Compound; Symmetry; Case; Theory; ΔE_f [eV per atom]; experiment
Ag8BiCd16Ga7S32; Cm, #8; -; r²SCANh; -0.72; -
KAsO3; P-1; -; r²SCAN; -1.67; -
chromium aluminum carbide MAX phase; P6_3/mmc, #194; -; r²SCAN; -0.13; -
Y3IrO6; R-3; -; PBE0; -2.96; -
Sc3Ga2Ge3; Cmcm, #63; -; r²SCAN; -0.62; -
D1a WNi4; -; -; r²SCAN; -0.06; -
Mg8Ge8As12P3N; C2, #5; -; r²SCANh; -0.36; -
Li2BaTa2O7; I4/mmm; -; r²SCAN+rVV10; -3.07; -
K4HfSe4; P4_2/nmc, #137; -; r²SCAN+rVV10; -1.50; -
Cs2RbSbCl6; Fm-3m; -; r²SCAN+rVV10; -1.84; -
Nd8NiCr7O24; P-1, #2; -; r²SCAN+U; -3.07; -
NaScTiO4; Pmc21; -; r²SCAN; -3.26; -
Ag2InAlO4; P-3m1, #164; -; r²SCAN; -1.62; -
ScAsTe; P4/nmm, #129; -; r²SCANh; -1.10; -
Sr2GdCu3O7; Pmmm, #47; -; r²SCAN+U; -2.08; -
RuIr5; Cmmm, #65; -; r²SCAN; -0.04; -
BiTiO3Cl; C2/m, #12; -; HSE06; -2.20; -
In3AsSe6; P2_1/m, #11; no spin; r²SCAN+rVV10; -0.54; -
Li2SnS3; C2/c, #15; -; r²SCAN+rVV10; -1.07; -
LaMn4Si2; Cmmm; -; PBEsol; -0.43; -
palladium dioxide; P-3m1, #164; -; r²SCAN; -0.43; -
CsCl-type strontium oxide; -; -; r²SCAN; -2.60; SrO (Fm-3m): formation enthalpy -592 kJ/mol (298 K, Kubaschewski thermochemical tables)
Hg8Cd7ReTe8S8; P1, #1; -; r²SCAN; -0.29; -
Sr8Bi5I; I-4, #82; -; r²SCAN; -1.24; -
NdCo3Ni3Ge4; P-6m2, #187; no spin; r²SCAN; -0.33; -
La3YO6; Ia-3, #206; -; r²SCAN+rVV10; -3.75; -
zinc-blende ZnS; F-43m; -; HSE06; -0.97; formation enthalpy -202.9 kJ/mol (sphalerite, 298 K)
Zr3CuO; Cmcm; -; r²SCAN+rVV10; -1.30; -
Lu2AgAl3; R-3m, #166; -; r²SCAN; -0.47; -
Y4OSe3; I4/mmm, #139; -; r²SCAN; -2.07; -
VSe5; P-1, #2; -; r²SCAN+rVV10; -0.31; -
strontium pyrotantalate; Cmcm, #63; -; r²SCAN; -3.33; -